## InBAl2As4 in Pm
rev-vdW-DF2 results
hole eff. mass (directional harmonic avg.): 0.169 m0

## nickel monosilicide in No. 194, starting prototype: wurtzite
PW91 results
D(E) averaged from about 0.2 eV below to about 0.2 eV above EF: 0.508 states/eV per atom
average band velocity magnitude at EF: 6.818 10⁵ m/s

## rutile germania in No. 136, under uniaxial strain of +1% in the [100] direction
rigid-ion Morse (force field) results
mean atomic volume: 9 Å³/atom
experimental value: unstrained GeO2 (P42/mnm): volume = 9.21 Å³/atom (diffraction)

## Sn4S7Se in Pm, +3% uniaxial strain along [100]
PBE+D3(BJ) results
strain energy: 6.707 meV atom⁻¹
σ_uniaxial (tensile > 0): 3.099 GPa

## Mg₂Sb₂O₇ in No. 12
LDA results
hole eff. mass (directional harmonic avg.): 3.053 m0

## α-AlF3 in R-3c
GLLB-SC results
theoretical energy gap: 13.1 eV
experimental value: band gap = 11.0 eV (approximate value)

## TaSiC₂ in No. 156, under uniaxial strain of -2.4% in the [0001] direction
SevenNet-l3i5 (machine-learned potential) results
strain energy: 5.370 meV atom⁻¹
σ_uniaxial (tensile > 0): -5.774 GPa

## OsMg₂H₆ in No. 225
PBEsol results
mean atomic volume: 8 Å³/atom

## CsCl-type rhodium aluminide
PBEsol results
remark: without LO-TO splitting
top zone-centre optical mode: 288 cm-1

## Mo₃TiN₄ in No. 164, +2% equibiaxial strain in (0001)
LDA results
(0001) out-of-plane strain: -1.091 %

## ordered Mg₀.₅Cd₀.₂₅Zn₀.₂₅O in No. 99
PBE results
softest optical mode frequency at q = 0 (negative if unstable): 85.70 cm-1
average ε∞: 4.649
long-wavelength index of refraction (isotropic average): 2.156

## monoclinic KO₃Cl in No. 11
r2SCAN+D4 results
static dielectric constant κ: 4
experimental value: static permittivity = 5.1 (298 K, at 2 MHz)